Simulation summary

compound & space group & system & theory & result & observed \\
\hline
BaCaI4 & P2/c, no. 13 & - & HSE06 & theoretical least direct gap 4.79 eV; theoretical band gap with spin-orbit coupling 4.45 eV & - \\
Bi3AlS6 & P21/m, no. 11 & - & G0W0 with spin-orbit coupling & theoretical band gap 1.7 eV & - \\
AlB2-type TaB2 & P6/mmm, no. 191 & - & r2SCAN & bulk modulus 317 GPa & bulk modulus = 336.3 GPa (AlB2-type hexagonal, powder, equation of state from high-pressure X-ray diffraction) \\
PdTe & P42/m, no. 84 & - & r2SCAN+rVV10 & density 8.07 g/cm³; energy above competing phases 74 meV/atom; cohesive energy 3.78 eV/atom; states at Fermi level 0.15 per eV per atom & PdTe (P63/mmc): cohesive energy = 626 kJ/mol (heats of formation); PdTe (kotulskite, nickeline type, P63/mmc): density = 9.18 g/cm³ \\
Ag16Ga8B8TeSe31 & P1 & - & HSE06 & net moment 0.0 μB/atom & - \\
hexagonal Gd2O2S & P-3m1, no. 164 & - & r2SCAN+rVV10 & volume 17 Å³/atom & volume = 17.12 Å³/atom (diffraction) \\
Ti7RuSi8O28 & P1, no. 1 & - & r2SCAN+U & density 3.78 g/cm³; energy above competing phases 101 meV/atom & - \\
monoclinic Y2MoO6 & - & lithium interstitial (Li_i) & r2SCAN, against HSE06's band edges & defect's donor level, below the conduction-band bottom 1.09 eV; defect's deepest level, from the nearer band edge 1.09 eV & - \\